[PBE] Mo8N5 in Cmmm: E_form = -0.30 eV atom⁻¹
[PBE+D3(BJ)] Nb2SSe3 in P-3m1, No. 164: E_form = -0.92 eV atom⁻¹
[optB88-vdW] FeCu4 in R-3m (remark: doubtful: it includes the strain energy of another functional's geometry): E_form = 0.07 eV atom⁻¹
[PET-OMat-S (machine-learned potential)] C14 ZrCr2 in P6_3/mmc, No. 194: E_form = -0.03 eV atom⁻¹
[LDA] ZrPtSi2 in Pmma: E_form = -0.74 eV atom⁻¹
[PBEsol] Ba3SrBi2O9 in P-3m1, No. 164: E_form = -2.07 eV atom⁻¹
[PET-MAD-S 1.6 (machine-learned potential)] GaB5N4Sb2 in Amm2, No. 38 (remark: doubtful: it includes the strain energy of another functional's geometry): E_form = 0.20 eV atom⁻¹
[PBE] Pb2ZrHfO6 in P4mm (remark: doubtful: it includes the strain energy of another functional's geometry): E_form = -2.53 eV atom⁻¹
[SevenNet-l3i5 (machine-learned potential)] ScInN2 in R-3m, No. 166: E_form = -0.82 eV atom⁻¹
[PBE] NiPt in P-6m2, No. 187: E_form = -0.02 eV atom⁻¹ [measured: NiPt (P4/mmm): formation enthalpy = -19 kJ/mol (298 K, calorimetry)]
[SevenNet-0 (machine-learned potential)] Sr2RuSnO6 in I4/m, No. 87: E_form = -1.98 eV atom⁻¹
[r2SCAN] TiTaCu6 in Pmm2, No. 25: E_form = 0.00 eV atom⁻¹
[revPBE] AuLiAl4 in Cccm, No. 66 (remark: doubtful: it includes the strain energy of another functional's geometry): E_form = -0.15 eV atom⁻¹
[LDA] Li2TaVO6 in C2/m, No. 12: E_form = -2.76 eV atom⁻¹
[SevenNet-l3i5 (machine-learned potential)] GdScO3 in P3m1: E_form = -3.40 eV atom⁻¹
[PBE] NbSiAs in P4/nmm, No. 129: E_form = -0.61 eV atom⁻¹
[PBEsol] MgZnS2 in P3m1, No. 156: E_form = -1.11 eV atom⁻¹
[PBE] WReO6 in P4/mmm (remark: doubtful): E_form = -1.89 eV atom⁻¹
[PBEsol] NbW3CN3 in P3m1, No. 156: E_form = -0.50 eV atom⁻¹
[r²SCAN+D4] La2Cl3I3 in Amm2, No. 38 (remark: doubtful: it includes the strain energy of another functional's geometry): E_form = -2.39 eV atom⁻¹
[optB88-vdW] Ga2AlN3 in P6_3mc, No. 186: E_form = -1.09 eV atom⁻¹
[PBEsol] FeCoPt2B2 in Fmm2, No. 42: E_form = -0.07 eV atom⁻¹
[WC] paraelectric lithium niobate in R-3c, No. 167: E_form = -2.75 eV atom⁻¹ [measured: LiNbO3 (R3c): formation enthalpy = -1338 kJ/mol]
[vdW-DF-cx] Hf3W3Al2C4 in P3m1, No. 156: E_form = -0.53 eV atom⁻¹